Calculated properties

1. tetragonal UIrSi3 (I4mm): DFT (PBE) net spin moment 0.00 Bohr magnetons per atom; vs observed: saturation moment per atom 0.132 μB (single crystal, in a saturating field, along c, 2 K, magnetisation)
2. cubic FeCoGaGe (F-43m): DFT (r2SCAN) largest local moment 1.73 Bohr magnetons, saturation magnetization 0.00 T, absolute value of the spin polarization at EF 0.0 %, energy advantage of parallel spin alignment over the best alternative arrangement -186 meV per magnetic atom
3. tetragonal ZrNb3 (P4/nmm): DFT (r2SCAN) mean atomic volume 19.3 A^3/atom
4. cubic Mn3Se4 (Fd-3m): r²SCAN+rVV10 (remark: the magnetic order is undecided) largest local moment 4.15 Bohr magnetons, saturation magnetization 0.61 T, absolute value of the spin polarization at EF 100 %, energy advantage of parallel spin alignment over the best alternative arrangement -3 meV per magnetic atom
5. RbNaCdO2 (Pnma): DD-r²SCANH with spin-orbit coupling Eg^dir − Eg (DD-r2SCANH) 0.00 eV
6. HgAuSCl (Pbcm): r²SCAN+D3 formation energy per atom -0.38 eV/atom
7. tetragonal LiMgBN2 (I-4m2): r²SCANh net spin moment 0.00 Bohr magnetons per atom
8. tetragonal NaYTe2 (I4_1/amd): r²SCAN+rVV10 computed Eg 1.36 eV
9. Sr2Rh3Ag (R-3m): DFT (PBEsol) computed Eg 0.00 eV
10. Na2Mg3Cl8 (R-3m): r²SCAN+rVV10 net spin moment 0.00 Bohr magnetons per atom
11. monoclinic Ca2Ir2Be (C2/c): DFT (r2SCAN) net spin moment 0.08 Bohr magnetons per atom
12. rhombohedral LaCr3O6 (R-3): r²SCAN+U formation energy per atom -2.67 eV/atom